Computed values

According to SevenNet-l3i5+D3(BJ) (machine-learned potential), rhombohedral BaSn2N2 (barium tin nitride) (space group R-3m) has an atomic volume of 18.9 A^3/atom. At the hybrid DFT (HSE06) level, rhombohedral ordered In0.6Ga0.2Al0.2N (space group R3m) shows an atomic volume of 13.6 A^3/atom. At the DFT (r2SCAN) level, monoclinic ordered Rb0.5K0.5SbS2 (space group C2) shows an atomic volume of 31.6 A^3/atom. According to DFT (r2SCAN), cubic Ca3InO (calcium indium oxide) (space group Pm-3m) has an atomic volume of 23.0 A^3/atom. At the DFT-PBEsol level, alpha-AgGaO2 (space group R-3m) (-1% biaxial strain in the (0001) plane) shows an atomic volume of 11.8 A^3/atom. In experiments on unstrained AgGaO2 (Pna21), the volume is 13.59 Å³/atom (293 K, diffraction). At the DFT (r2SCAN) level, trigonal intermetallic Fe7Al2 (space group P-3m1) (+3.6% biaxial strain in the (0001) plane) shows an atomic volume of 12.8 A^3/atom. According to DFT-PBEsol, trigonal intermetallic Ru2NiAl3 (space group P-3m1) (+1.5% biaxial strain in the (0001) plane) has an atomic volume of 12.9 A^3/atom. According to PET-OMat-S (machine-learned potential), ZrPtGe (space group F-43m) has an atomic volume of 19.9 A^3/atom. In experiments on ZrPtGe (Pnma), the volume is 16.91 Å³/atom (295 K, diffraction).